{"formula": "W2IrRu", "sg": "I4/mmm", "case": "on the lattice of W2IrCo", "xc": "MS-B86bl", "density of states within about 0.2 eV of the Fermi level [states/eV per atom]": 0.688, "mean Fermi velocity [10⁵ m/s]": 6.737}
{"formula": "TaWMoRh", "sg": "P4mm", "xc": "SCAN", "density of states within about 0.2 eV of the Fermi level [states/eV per atom]": 0.852, "mean Fermi velocity [10⁵ m/s]": 3.604}
{"formula": "Mg2La2Pd", "sg": "I4/mmm", "case": "+1.5% (001) biaxial strain", "xc": "PBEsol", "remark": "doubtful", "density of states within about 0.2 eV of the Fermi level [states/eV per atom]": 0.851}
{"formula": "Heusler Co2MnSb", "xc": "r²SCAN", "density of states within about 0.2 eV of the Fermi level [states/eV per atom]": 0.195, "mean Fermi velocity [10⁵ m/s]": 8.205, "spin polarisation near the Fermi level [%]": 99.78, "largest spin moment on one atom [μB]": 3.667}
{"formula": "Al4N2AsSb", "sg": "Pmm2", "xc": "PBEsol", "density of states within about 0.2 eV of the Fermi level [states/eV per atom]": 0.221}
{"formula": "Mo6PtCu", "sg": "Pm-3", "xc": "r2SCAN+rVV10", "density of states within about 0.2 eV of the Fermi level [states/eV per atom]": 0.771}
{"formula": "La6Cd3In", "sg": "Pmm2", "xc": "r²SCAN", "remark": "doubtful", "density of states within about 0.2 eV of the Fermi level [states/eV per atom]": 1.083}
{"formula": "CoPd3", "sg": "P4/mmm", "xc": "SOGGA", "density of states within about 0.2 eV of the Fermi level [states/eV per atom]": 1.022, "spin polarisation near the Fermi level [%]": -52.30, "largest spin moment on one atom [μB]": 2.021, "experiment": "CoPd3 (alloy, Fm-3m): ordered moment 2 μB (for Co, neutron diffuse scattering)"}
{"formula": "YRhPtPd", "sg": "Pmmm", "xc": "mBEEF", "density of states within about 0.2 eV of the Fermi level [states/eV per atom]": 0.985, "mean Fermi velocity [10⁵ m/s]": 3.622}
{"formula": "Sc2Rh3In2", "sg": "R-3m", "xc": "r²SCAN", "density of states within about 0.2 eV of the Fermi level [states/eV per atom]": 0.479}
{"formula": "Rh2PdZn3", "sg": "P4/mmm", "xc": "r²SCAN", "density of states within about 0.2 eV of the Fermi level [states/eV per atom]": 0.369, "Drude plasma energy (mean over directions) [eV]": 5.686, "Drude plasma energy (in the basal plane) [eV]": 5.951, "Drude plasma energy (along c) [eV]": 5.115, "resistivity times mean free path, ρλ (mean over directions) [10⁻¹⁶ Ω m²]": 11.20, "resistivity times mean free path, ρλ (in the basal plane) [10⁻¹⁶ Ω m²]": 10.14}
{"formula": "In2PdNi", "sg": "P4/mmm", "case": "applied [001]–[100] shear of +2.25%", "xc": "r2SCAN+SOC", "density of states within about 0.2 eV of the Fermi level [states/eV per atom]": 0.380, "mean Fermi velocity [10⁵ m/s]": 8.267, "energy relative to the unstrained cell [meV/atom]": 1.520, "shear stress [GPa]": 1.357}
{"formula": "CaLaPdAu", "sg": "F-43m", "xc": "r²SCAN", "density of states within about 0.2 eV of the Fermi level [states/eV per atom]": 0.592, "mean Fermi velocity [10⁵ m/s]": 5.934, "Drude plasma energy (mean over directions) [eV]": 4.861, "resistivity times mean free path, ρλ (mean over directions) [10⁻¹⁶ Ω m²]": 12.86}
{"formula": "Li2MgSnTe4", "sg": "P2/m", "xc": "LDA", "density of states within about 0.2 eV of the Fermi level [states/eV per atom]": 0.498}
{"formula": "ScCuRhSi2", "sg": "I-4m2", "xc": "HSE06", "density of states within about 0.2 eV of the Fermi level [states/eV per atom]": 0.491}
{"formula": "Pt2NiSi6", "sg": "P-3m1", "xc": "mBEEF", "density of states within about 0.2 eV of the Fermi level [states/eV per atom]": 0.271}
{"formula": "CoAg5", "sg": "P4/mmm", "xc": "PBEsol", "density of states within about 0.2 eV of the Fermi level [states/eV per atom]": 0.731, "spin polarisation near the Fermi level [%]": -59.18, "largest spin moment on one atom [μB]": 1.793}
{"formula": "ordered ZnTe0.2Se0.8", "sg": "Immm", "xc": "PBEsol", "density of states within about 0.2 eV of the Fermi level [states/eV per atom]": 0.251}
{"formula": "WTaMoRu", "sg": "P4mm", "xc": "PBEsol", "density of states within about 0.2 eV of the Fermi level [states/eV per atom]": 0.681, "mean Fermi velocity [10⁵ m/s]": 3.670, "shear modulus (Hill average) [GPa]": 119.9, "Young's modulus (Hill average) [GPa]": 315.3, "elastic constant C11 [GPa]": 441.6, "elastic constant C12 [GPa]": 219.7}
{"formula": "Ti3InN", "sg": "Pmmm", "case": "lattice parameters set to Zr3InN values", "xc": "HSE06", "density of states within about 0.2 eV of the Fermi level [states/eV per atom]": 0.537}
{"formula": "LaMn2AlGaGe", "sg": "P4mm", "xc": "HSE06", "remark": "doubtful: it relaxed to a cell whose proportions differ from the given one's by over 8%", "density of states within about 0.2 eV of the Fermi level [states/eV per atom]": 0.202, "spin polarisation near the Fermi level [%]": 28.11, "elastic constant C11 [GPa]": 107.3, "elastic constant C12 [GPa]": 14.93, "elastic constant C13 [GPa]": 48.19, "elastic constant C33 [GPa]": 115.5}
{"formula": "TaZnAl", "sg": "P4/nmm", "case": "lattice parameters set to TaAuAl values", "xc": "WC", "density of states within about 0.2 eV of the Fermi level [states/eV per atom]": 0.494}
{"formula": "LaPdGe2Si", "sg": "I4mm", "xc": "r2SCAN+SOC", "density of states within about 0.2 eV of the Fermi level [states/eV per atom]": 0.245}
{"formula": "Ta3Ru4Cu", "sg": "Pmmm", "case": "+4.5% uniaxial strain parallel to [001]", "xc": "WC", "density of states within about 0.2 eV of the Fermi level [states/eV per atom]": 0.372}
{"formula": "FeNi2Te4", "sg": "C2/m", "xc": "BLYP", "density of states within about 0.2 eV of the Fermi level [states/eV per atom]": 0.837}
{"formula": "Ti3RuCN3", "sg": "P4mm", "case": "lattice parameters set to Ti3NbCN3 values", "xc": "optB88-vdW", "density of states within about 0.2 eV of the Fermi level [states/eV per atom]": 0.464}
{"formula": "Ta3Mo3Ge2Si", "sg": "P-62m", "xc": "MS-PBEl", "density of states within about 0.2 eV of the Fermi level [states/eV per atom]": 0.341}
{"formula": "W3In", "sg": "Pm-3n", "xc": "HSE06", "density of states within about 0.2 eV of the Fermi level [states/eV per atom]": 0.354, "shear modulus (Hill average) [GPa]": 120.6, "Young's modulus (Hill average) [GPa]": 313.4, "elastic constant C11 [GPa]": 510.2, "elastic constant C12 [GPa]": 135.4, "elastic constant C44 [GPa]": 89.09}
{"formula": "PtMn", "sg": "Pm-3m", "xc": "HSE12", "remark": "not the ground state", "density of states within about 0.2 eV of the Fermi level [states/eV per atom]": 0.267, "spin polarisation near the Fermi level [%]": -8.87, "largest spin moment on one atom [μB]": 4.394, "experiment": "PtMn (P4/mmm): ordered moment 4.3 μB (for Mn, atomically ordered)"}
{"formula": "Ta2CrRu", "sg": "P4/mmm", "xc": "SCAN", "density of states within about 0.2 eV of the Fermi level [states/eV per atom]": 0.287, "mean Fermi velocity [10⁵ m/s]": 4.522}
{"formula": "Ti3MoAl2", "sg": "P-3m1", "xc": "rev-vdW-DF2", "density of states within about 0.2 eV of the Fermi level [states/eV per atom]": 0.469}
{"formula": "Y2La2O", "sg": "P4/mmm", "xc": "PBEsol", "density of states within about 0.2 eV of the Fermi level [states/eV per atom]": 1.170, "Drude plasma energy (mean over directions) [eV]": 4.199, "Drude plasma energy (in the basal plane) [eV]": 4.477, "Drude plasma energy (along c) [eV]": 3.580, "resistivity times mean free path, ρλ (mean over directions) [10⁻¹⁶ Ω m²]": 11.64, "resistivity times mean free path, ρλ (in the basal plane) [10⁻¹⁶ Ω m²]": 10.52}